Calculated properties

Compound & Symmetry & Method & Remark & Volume [Å^3/atom] & experiment \\
\hline
ordered ScTa$_{0.5}$Nb$_{0.5}$O$_4$ & Immm & DFT (PBEsol) & - & 11.8 & - \\
NbPdSi & Pnma & PET-OMAD-S (machine-learned potential) & - & 14.8 & - \\
Zr$_6$CoInSb & P$\bar{6}$2m & DFT (PBEsol) & - & 20.6 & - \\
MoSSe & P63mc & DFT-LDA & - & 18.2 & - \\
B19 Mg$_{0.5}$Cd$_{0.5}$ & - & DFT (PBE) & - & 21.7 & volume = 21.31 Å³/atom (diffraction) \\
ordered Cs$_{0.5}$K$_{0.5}$Ag$_2$Cl$_2$I$_{0.5}$Br$_{0.5}$ & Pm & DFT (PBEsol) & - & 30.2 & - \\
NiSbS & P2$_1$3 & DFT (PBEsol) & - & 16.7 & volume = 17.41 Å³/atom (diffraction) \\
In$_2$S$_2$Se & C2 & DFT (PBE) & - & 24.1 & - \\
LiGeNO & Pca2$_1$ & DFT (PBEsol) & - & 10.9 & - \\
ordered Cd$_{0.6}$Zn$_{0.4}$S$_{0.6}$Se$_{0.4}$ & R3m & Stillinger-Weber (force field) & - & 24.0 & - \\
rock-salt SrSe & Fm-3m & r²SCAN+D3(BJ) & - & 30.3 & volume = 30.23 Å³/atom (diffraction) \\
Nb$_2$WVO$_8$ & Cmm2 & SevenNet-l3i5 (machine-learned potential) & not the ground state; doubtful: it relaxed to a cell whose proportions differ from the given one's by over 8% & 12.2 & - \\
δ′-Ti2N & I41/amd & MACE-MPA-0 (machine-learned potential) & - & 12.9 & volume = 12.58 Å³/atom (diffraction) \\
rock-salt HoN & - & DFT (PBEsol) & - & 13.7 & volume = 14.47 Å³/atom (diffraction) \\
Rb4Cl3F & Pm-3m & SevenNet-0 (machine-learned potential) & - & 34.7 & - \\
ordered Sc$_{0.75}$In$_{0.25}$N & Pm$\bar{3}$m & r2SCAN meta-GGA & - & 11.7 & - \\
ordered Na$_{1.5}$Li$_{0.5}$CO$_3$ & Cm & MACE-MPA-0 (machine-learned potential) & - & 12.4 & - \\
VTaC$_2$ & R$\bar{3}$m & PET-MAD-S 1.6 (machine-learned potential) & - & 10.0 & - \\
RuRh & R-3m & PET-OMat-S (machine-learned potential) & - & 13.9 & - \\
ordered Zn$_{0.5}$Cd$_{0.5}$Ni$_2$O$_4$ & I$\bar{4}$m2 & DFT (PBE) & - & 10.7 & - \\
ScZn3 & P63/mmc & PET-OMAD-S (machine-learned potential) & - & 15.7 & - \\
bcc Sn & Im$\bar{3}$m & PBE+D3 & - & 27.5 & Sn (I41/amd): volume = 27.06 Å³/atom (298 K, diffraction) \\
Li2H2SeO5 & P21 & r²SCAN+D4 & - & 10.9 & volume = 11.30 Å³/atom (293 K, diffraction) \\
TaN & I4$_1$md & rSCAN & - & 10.8 & TaN (P6/mmm): volume = 11.31 Å³/atom (diffraction) \\
ordered W$_{0.5}$Mo$_{0.5}$S$_2$ & Pm & optB88-vdW & - & 18.4 & - \\
normal spinel Zn$_2$SnO$_4$ & Fd$\bar{3}$m & r²SCAN+D3(BJ)-ATM & - & 11.4 & - \\
hexagonal Laves phase CaMg$_2$ & - & PET-MAD-S 1.6 (machine-learned potential) & - & 28.7 & volume = 28.74 Å³/atom (293 K, diffraction) \\
Ag2TiWO6 & R3 & LDA+U & doubtful & 11.1 & - \\
InSb & - & DFT (PBEsol) & - & 34.3 & volume = 33.98 Å³/atom (diffraction) \\
FeCoNi$_2$ & Cm & LAK & - & 11.7 & - \\
Ga2TeS & P-6m2 & PBE+D3(BJ) & - & 25.7 & - \\
AlF$_3$ & R$\bar{3}$m & DFT (PBE) & - & 12.2 & AlF3 (R-3c): volume = 10.90 Å³/atom (diffraction) \\